With r2SCAN, we obtain for MgZr12Al3 [P4/mmm] a shear modulus of 54 GPa and a Young's modulus E of 137 GPa. Calculations on NiAs-type PtSn [P63/mmc] with PBEsol yield a magnetic moment per atom of 0.0 μB per atom. Calculations on LiCu₃ [P6₃/mmc, no. 194] with PBEsol yield a cell volume per atom of 11 Å³ per atom. With r2SCAN, we obtain for Ni₆GaSi [P4/mmm, no. 123] a minimum site-exchange energy of two unlike atoms of 0.12 eV. With r2SCAN, we obtain for C40 CrSi₂ [P6₂22, no. 180] a bulk elastic modulus of 216 GPa. When it is measured, the bulk modulus is 172 GPa (single crystal). With HSE06, we obtain for RbAgUTeS₂ [Cmcm, no. 63] a computed Eg^dir of 1.78 eV. Calculations on an YB₆(111) slab [Pm-3m, no. 221] with RPBE yield a N adsorption energy (RPBE) of -0.26 eV. Calculations on Lu₂S₃ [R-3m, no. 166] (element: S) with r2SCAN+D4 yield a S vacancy formation energy E_vac at the surface of 4.78 eV. With HSE06, we obtain for K₂₄Mo₁₁O₄₅ [P1, no. 1] a computed Eg of 1.7 eV. Calculations on Zn₉Se₈Cl₂ [P-4m2, no. 115] with r2SCAN+rVV10 yield a bulk elastic modulus of 46 GPa. With r2SCAN, we obtain for CaCo4B [P6/mmm] a cell volume per atom of 13 Å³ per atom. With r2SCAN, we obtain for Cu3Au-type HfIr₃ a √⟨v_F²⟩ of 5.67 10⁵ m/s, a plasma frequency ωp along a of 5.95 eV, an ωp (E ∥ b) of 5.95 eV and an ωp (E ∥ c) of 5.95 eV. Calculations on Be₄GeSi₃N₈ [P1, no. 1] with r2SCAN yield a computed Eg of 5.6 eV. With r2SCAN, we obtain for KSc6Zr2N9 [P63/mmc] a heat of formation of -2.0 eV/atom. Calculations on Gd4Fe3O12 [P-1] with HSE06 yield a computed Eg^dir of 1.74 eV. Calculations on CaHgF₄ [P4/mmm, no. 123] with a fit to the RPA's screening (on r2SCAN's bands) yield a reciprocal screening length of 1.46 Å⁻¹. With r2SCAN, we obtain for half-Heusler TiCoSb [F-43m] a density ρ of 7.57 g/cm^3, a signed distance to the hull of all other phases (positive above) of -280 meV/atom and a cohesive energy of 4.64 eV/atom. With r2SCAN+rVV10, we obtain for a Na₃Ba₂Ir₆B₆(001) slab [I4/mmm, no. 139] an E_surf of 0.3 J/m2. With r2SCAN, we obtain for a Hᵢ center in LuScP₂ [P4/mmm, no. 123] an Eb of one added H atom of -0.97 eV, a change in cell volume induced by one extra hydrogen atom of 1.7 Å3 and a net spin moment change of the simulation cell after inserting one hydrogen atom of 0.00 μ_B. With HSE06, we obtain for calcite-type InBO3 [R-3c] a computed Eg of 4.8 eV. Measurements on InBO3 (R-3c) find a band gap of 5.4 eV (powder). Calculations on InGaN₂ [P-4m2, no. 115] with HSE06 yield a computed Eg of 1.1 eV. Experimentally, In0.5Ga0.5N (alloy, wurtzite, P63mc) has a band gap of 1.75 eV (film, 295 K, optical absorption). Calculations on cubic RbMgCl₃ with r2SCAN+rVV10 yield a cell volume per atom of 25 Å³ per atom. Experiment gives RbMgCl3 (P63/mmc) a volume of 25.54 Å³/atom (diffraction). With the study of doping limits (r2SCAN, against HSE06's band edges), we obtain for Cd₄ZnO₅ [R3m, no. 160] an n-type doping limit (E_CBM − EF) of -2.11 eV and an EF − EV at the p-type doping limit of 0.78 eV. Calculations on a Nᵢ center in La₂PtSi₂ [C2/m, no. 12] with r2SCAN yield an Eb of one added N atom of 1.69 eV, a change in cell volume induced by one extra nitrogen atom of 8.2 Å3 and a net spin moment change of the simulation cell after inserting one nitrogen atom of 0.00 μ_B.